DFT results

PET-MAD-S 1.6 (machine-learned potential) run on CsRbGeCl4 in I4mm, +2% uniaxial strain along [110], other dimensions held (remark: without LO-TO splitting) finished: highest Γ-point phonon frequency = 203 cm^-1
HISS run on FrRbAg2Te2 in P-3m1, no. 164, +3.38% shear strain between [11-20] and [1-100] (remark: without LO-TO splitting) finished: highest Γ-point phonon frequency = 134 cm^-1
DFT (PBEsol) run on Ca3Nb2O8 in C2/m, no. 12 (remark: without LO-TO splitting) finished: highest Γ-point phonon frequency = 875 cm^-1
hybrid DFT (HSE06) run on Ca2Pd3Al in R-3m, no. 166 (remark: without LO-TO splitting) finished: highest Γ-point phonon frequency = 279 cm^-1
PET-MAD-S 1.6 (machine-learned potential) run on TiRuCu4 in F-43m, no. 216 (remark: without LO-TO splitting) finished: highest Γ-point phonon frequency = 390 cm^-1
SevenNet-l3i5 (machine-learned potential) run on CuNbVO6 in P1, no. 1 (remark: without LO-TO splitting) finished: highest Γ-point phonon frequency = 890 cm^-1
PET-MAD-S 1.6 (machine-learned potential) run on CaZnAl in P-62m, no. 189 (remark: without LO-TO splitting) finished: highest Γ-point phonon frequency = 269 cm^-1
rVV10 run on Sn3O4 (tritin tetroxide) in P21/c, no. 14 (remark: without LO-TO splitting) finished: highest Γ-point phonon frequency = 654 cm^-1; vs experiment: Sn3O4 (monoclinic, P21/c): highest zone-centre phonon 700 cm⁻¹ (film, 295 K, Raman)